According to r²SCAN, monoclinic Sc₃Al₂N₅ (No. 12) has an Al–neighbour distance averaged over the 6 closest atoms of 2.115 Å.
According to WC, a neutral N self-interstitial (Nᵢ) in trigonal InGa₃Al₂N₆ (No. 156) (36 atoms per supercell, pure elements as reference) (remark: doubtful: it includes the strain energy of another functional's geometry) has a formation energy E_f of 3.32 eV.
According to GGA-PBE, a neutral C interstitial in ZrTiH2 (Pmmm) (32-atom cell, from the pure elements) (remark: doubtful: it includes the strain energy of another functional's geometry) has a formation energy E_f of -0.32 eV.
At the r2SCAN+D3(BJ) level, substitutional Br on the S site (Br(S)) (site 3 of 4) in trigonal InGa₃S₄ (No. 156) (substituted fraction x = 1/16) shows an a of 3.638 Å, a lattice constant c of 15.96 Å, a mean dopant-site bond length (CN = 3) of 2.792 Å and an atomic volume change ΔΩ/Ω0 of 0.599 %.
At the r²SCAN level, a neutral Co-on-Ni antisite defect (Co(Ni)) in monoclinic FeCo₂NiB₂ (No. 8) (36 atoms per supercell, pure elements as reference) (remark: doubtful: it includes the strain energy of another functional's geometry) shows a formation energy E_f of -0.17 eV.
At the MACE-MPA-0 (machine-learned potential) level, a (11-20)-oriented rhombohedral ZnSiN₂ surface (No. 160) (thickness t = 6.2 Å) shows a surface formation energy of 1.01 J/m2.
According to r²SCAN, tetragonal NaLiH₂ (No. 123) has a calculated density of 1.181 g/cm^3, a mean nearest-neighbor separation of 2.234 Å, a Na–neighbour distance averaged over the 6 closest atoms of 2.239 Å and a Li–neighbour distance averaged over the 6 closest atoms of 2.239 Å.
According to GGA-PBE, a (110)-oriented orthorhombic SbVSe₄ surface (No. 74) (thickness t = 10.3 Å) has a work function Φ of 5.08 eV.
According to r²SCAN, a (111)-oriented γ′-Ni₃Al surface (No. 221) (thickness t = 6.1 Å) has a DOS near EF (about ±0.2 eV) of 0.727 states/eV per atom, a spin polarization near the Fermi level of -46.65 % and a largest atomic spin magnetic moment of 0.450 μB.
According to revTPSS, Bi substituting for Sn in anatase-type SnO2 (I41/amd) (1 in 10) (remark: doubtful: it includes the strain energy of another functional's geometry) has a substitution energy E_sub of 2.82 eV.
According to GGA-PBE, a neutral interstitial H atom (Hᵢ) in monoclinic Li₅SbO₅ (No. 12) (44-atom host supercell) (remark: doubtful: the moment doesn't fit the electron count, so bands are partly filled on this k-mesh) has a total spin moment ms of the cell of 0.556 μB and a largest atomic spin magnetic moment of 0.065 μB.
According to PET-MAD-S 1.6+D3(BJ) (machine-learned potential), Cs2Pb2BrCl5 (I4/mmm) has a Voigt–Reuss–Hill shear modulus of 10.05 GPa, a Young's modulus (Voigt–Reuss–Hill average) of 26.52 GPa and a highest zone-center phonon frequency of the computed cell of 270.6 cm^-1.
According to PBE+D3(BJ), substitutional P on the Se site (P(Se)) (next to 2 Mo and 1 W) in orthorhombic WMoSe₄ (No. 51) (substituted fraction x = 1/16) has a calculated max. energy gap near EF of 0.428 eV and a calculated ε(lowest unoccupied) − ε(highest occupied) of 0.000 eV. Measurements on Mo0.5W0.5Se2 (monolayer, P63/mmc) find an optical gap of 1.65 eV (monolayer, 12 K, photoluminescence).
At the GGA-PBEsol level, substitutional As on the Te site (As(Te)) (site 2 of 5) in a sheet of Mo₄S₃Te₅ (20% As doping) shows an a of 3.257 Å, a b lattice parameter of 5.997 Å, a vertical height h between the lowest and highest atoms of 10.77 Å, a mean dopant-site bond length (CN = 3) of 2.548 Å and a relative variation of the area per atom of -1.202 %.
At the GGA-PBEsol level, a (010)-oriented orthorhombic CoFe surface (No. 65) (thickness t = 8.0 Å) shows a net magnetic moment μ of 2.26 μ_B/atom.
According to GGA-PBE, a (010)-oriented orthorhombic PdNiGe surface (No. 38) (thickness t = 11.1 Å) has a surface formation energy of 1.50 J/m2.